Calculated properties

Task: estimate the PET-OMAD-S (machine-learned potential) result for Ru3OsAl8 in Immm.
Answer: isotropic shear modulus μ (Hill approximation) 110.9 GPa, VRH-averaged elastic modulus E 273.7 GPa, largest normal-mode wavenumber at the simulation cell's Brillouin-zone center 433.8 1/cm, alloy formation enthalpy from the I4/mmm parent compounds OsAl2 and RuAl2 0.331 meV/atom, Poisson's ratio from the Hill-averaged bulk and shear moduli 0.234 and polycrystalline P-wave velocity 6.674 km s⁻¹

Task: estimate the r2SCAN meta-GGA result for iridium (Ir) ((001) in-plane biaxial strain of +1.5%).
Answer: mean density of states in a window of roughly ±0.2 eV centred on EF 0.906 states/eV per atom, avg. Fermi velocity vF 7.933 10⁵ m/s, Drude ħω_p (rms average over x, y and z) 10.59 eV, ωp (basal plane) 10.66 eV, unscreened plasma frequency along c 10.46 eV and mean ρ0 × λ over crystal directions 3.785 10⁻¹⁶ Ω m²
In the lab, Ir (Fm-3m) shows a product of resistivity and mean free path of 3.8 10⁻¹⁶ Ω m² (film, 295 K, by Fuchs' model, Fuchs-Sondheimer fit of resistivity against thickness).